Computed values

GdAs (space group Fm-3m)
functional: PBE0
atomic volume: 25.6 Å³/atom
expt.: volume = 25.08 Å³/atom (diffraction)

AuSe (space group C2/m)
functional: r2SCAN+rVV10
atomic volume: 23.4 Å³/atom
expt.: volume = 23.02 Å³/atom (diffraction)

cubic CdS (space group F-43m, no. 216)
functional: r2SCAN
atomic volume: 25.4 Å³/atom
expt.: volume = 24.81 Å³/atom (diffraction)

Eu3Sb4S9 (space group Pnma, no. 62)
functional: r2SCANh
atomic volume: 24.8 Å³/atom
expt.: volume = 24.77 Å³/atom (diffraction)